DFT results

With r2SCAN+U shifted to the HSE06 gap, we obtain for MgFeAlO4 (P4_122, no. 91) a refractive index at long wavelengths of 1.87, an electronic permittivity of 3.50, a refractive index at 589 nm of 1.91, a birefringence at long wavelengths of 0.008, a birefringence at 589 nm of 0.010 and a Abbe number of 26.
With r2SCAN shifted to the HSE06 gap, we obtain for BaBe2(BO3)2 (Fddd, no. 70) a refractive index at long wavelengths of 1.66, an electronic permittivity of 2.75, a refractive index at 589 nm of 1.67, a birefringence at long wavelengths of 0.050, a birefringence at 589 nm of 0.052 and a Abbe number of 75.
Calculations on LiLaNiSn (F-43m, no. 216) with r2SCAN shifted to the HSE06 gap yield a refractive index at long wavelengths of 4.99, an electronic permittivity of 24.9, a refractive index at 589 nm of 3.92, an onset of direct absorption at 1 per μm of 0.98 eV, a calculated onset above band gap of 0.43 eV and an onset of direct absorption at 10 per μm of 1.03 eV.
With r2SCAN+rVV10 shifted to the HSE06 gap, we obtain for InCmCl6 (C2, no. 5) a refractive index at long wavelengths of 1.80, an electronic permittivity of 3.24, a refractive index at 589 nm of 1.83, a birefringence at long wavelengths of 0.036, a birefringence at 589 nm of 0.040 and a Abbe number of 34.
Calculations on CsGdSiS4 (P2_12_12_1, no. 19) with r2SCAN+rVV10 shifted to the HSE06 gap yield a refractive index at long wavelengths of 2.13, an electronic permittivity of 4.54, a refractive index at 589 nm of 2.20, a birefringence at long wavelengths of 0.061, a birefringence at 589 nm of 0.075 and a Abbe number of 22.
With r2SCAN shifted to the HSE06 gap, we obtain for K2PbNpO6 (Fm-3m) a refractive index at long wavelengths of 2.18, an electronic permittivity of 4.74, a refractive index at 589 nm of 2.29, an onset of direct absorption at 1 per μm of 3.19 eV, a calculated onset above band gap of 0.57 eV and an onset of direct absorption at 10 per μm of 3.55 eV.
Calculations on K2SrPa2O7 (I4/mmm, no. 139) with r2SCAN shifted to the HSE06 gap+SOC yield a refractive index at long wavelengths of 1.83, an electronic permittivity of 3.33, a refractive index at 589 nm of 1.86, a birefringence at long wavelengths of 0.054, a birefringence at 589 nm of 0.055 and a Abbe number of 40.
Calculations on C22H17N (C2, no. 5) with r2SCAN+rVV10 shifted to the HSE06 gap yield a refractive index at long wavelengths of 1.88, an electronic permittivity of 3.52, a refractive index at 589 nm of 1.96, a birefringence at long wavelengths of 0.327, a birefringence at 589 nm of 0.424 and a Abbe number of 13.
With r2SCAN+rVV10 shifted to the HSE06 gap, we obtain for Ga3ZrCl7 (Cm, no. 8) a refractive index at long wavelengths of 2.10, an electronic permittivity of 4.41, a refractive index at 589 nm of 2.22, a birefringence at long wavelengths of 0.089, a birefringence at 589 nm of 0.129 and a Abbe number of 11.
Calculations on CsPd2Te3 (P-3m1, no. 164) with r2SCAN+rVV10 shifted to the HSE06 gap yield a refractive index at long wavelengths of 3.65, an electronic permittivity of 13.3, a refractive index at 589 nm of 4.03, a birefringence at long wavelengths of 1.199, a birefringence at 589 nm of 1.092 and an onset of direct absorption at 1 per μm of 1.01 eV.
With r2SCAN shifted to the HSE06 gap, we obtain for NaTlF4 (P4/mmm, no. 123) a refractive index at long wavelengths of 1.61, an electronic permittivity of 2.61, a refractive index at 589 nm of 1.64, a birefringence at long wavelengths of 0.023, a birefringence at 589 nm of 0.026 and a Abbe number of 32.
With r2SCAN+rVV10 shifted to the HSE06 gap, we obtain for C17H18ClNO (P-1) a refractive index at long wavelengths of 1.74, an electronic permittivity of 3.01, a refractive index at 589 nm of 1.78, a birefringence at long wavelengths of 0.261, a birefringence at 589 nm of 0.300 and a Abbe number of 25.
With r2SCAN shifted to the HSE06 gap, we obtain for RbCrIO6 (C2) a refractive index at long wavelengths of 1.86, an electronic permittivity of 3.46, a refractive index at 589 nm of 1.92, a birefringence at long wavelengths of 0.187, a birefringence at 589 nm of 0.228 and a Abbe number of 17.
Calculations on C10H10CoN12O2 (P2_1/c, no. 14) with r2SCAN+rVV10 shifted to the HSE06 gap yield a refractive index at long wavelengths of 1.78, an electronic permittivity of 3.16, a refractive index at 589 nm of 1.82, a birefringence at long wavelengths of 0.441, a birefringence at 589 nm of 0.480 and a Abbe number of 26.
With r2SCAN shifted to the HSE06 gap, we obtain for RbPmF4 (Pnma) a refractive index at long wavelengths of 1.53, an electronic permittivity of 2.34, a refractive index at 589 nm of 1.54, a birefringence at long wavelengths of 0.009, a birefringence at 589 nm of 0.009 and a Abbe number of 95.
Calculations on CsRb2LiO2 (Pnnm, no. 58) with r2SCAN+rVV10 shifted to the HSE06 gap yield a refractive index at long wavelengths of 1.78, an electronic permittivity of 3.16, a refractive index at 589 nm of 1.84, a birefringence at long wavelengths of 0.064, a birefringence at 589 nm of 0.081 and a Abbe number of 17.
Calculations on barium gallate (Cmc2_1, no. 36) with r2SCAN shifted to the HSE06 gap yield a refractive index at long wavelengths of 1.77, an electronic permittivity of 3.14, a refractive index at 589 nm of 1.80, a birefringence at long wavelengths of 0.020, a birefringence at 589 nm of 0.021 and a Abbe number of 43.
Calculations on LiNd6O4(BO3)3F2 (C2/c, no. 15) with r2SCAN shifted to the HSE06 gap yield a refractive index at long wavelengths of 1.82, an electronic permittivity of 3.31, a refractive index at 589 nm of 1.84, a birefringence at long wavelengths of 0.028, a birefringence at 589 nm of 0.029 and a Abbe number of 52.
With r2SCAN+rVV10 shifted to the HSE06 gap, we obtain for C10H10FeN4O10 (P-1, no. 2) a refractive index at long wavelengths of 1.68, an electronic permittivity of 2.82, a refractive index at 589 nm of 1.71, a birefringence at long wavelengths of 0.390, a birefringence at 589 nm of 0.423 and an onset of direct absorption at 1 per μm of 2.49 eV.
Calculations on fluorosulfonyl azide (Cc, no. 9) with r2SCAN+rVV10 shifted to the HSE06 gap yield a refractive index at long wavelengths of 1.65, an electronic permittivity of 2.73, a refractive index at 589 nm of 1.68, a birefringence at long wavelengths of 0.363, a birefringence at 589 nm of 0.394 and a Abbe number of 41.
With r2SCAN shifted to the HSE06 gap, we obtain for beta-CdP2 (P43212) a refractive index at long wavelengths of 2.91, an electronic permittivity of 8.45, a refractive index at 589 nm of 3.29, a birefringence at long wavelengths of 0.059, a birefringence at 589 nm of 0.098 and an onset of direct absorption at 1 per μm of 2.45 eV. In the lab, CdP2 (P43212) shows a refractive index of 3.422 (single crystal, at 632.8 nm, in the basal plane, 293 K). In the lab, CdP2 (tetragonal) shows an electronic permittivity of 8.1 (single crystal, in the basal plane, 300 K, infrared reflectivity oscillator fit).
Calculations on Pb3Te2At2 (C2/m) with r2SCAN+rVV10 shifted to the HSE06 gap yield a refractive index at long wavelengths of 3.51, an electronic permittivity of 12.3, a refractive index at 589 nm of 5.06, a birefringence at long wavelengths of 0.376, a birefringence at 589 nm of 1.521 and an onset of direct absorption at 1 per μm of 1.72 eV.
With r2SCAN shifted to the HSE06 gap, we obtain for cerussite (PbCO3) (Pnma) a refractive index at long wavelengths of 1.96, an electronic permittivity of 3.86, a refractive index at 589 nm of 2.01, a birefringence at long wavelengths of 0.234, a birefringence at 589 nm of 0.256 and a Abbe number of 31. In the lab, PbCO3 (Pnma) shows a refractive index of 2.08 (cerussite, at 589 nm) and a size of the birefringence of 0.274 (cerussite, single crystal, at 589 nm).
Calculations on C32H22CuN8O4S4 (P1, no. 1) with r2SCAN+rVV10 shifted to the HSE06 gap yield a refractive index at long wavelengths of 1.96, an electronic permittivity of 3.85, a refractive index at 589 nm of 2.07, a birefringence at long wavelengths of 0.425, a birefringence at 589 nm of 0.532 and an onset of direct absorption at 1 per μm of 1.70 eV.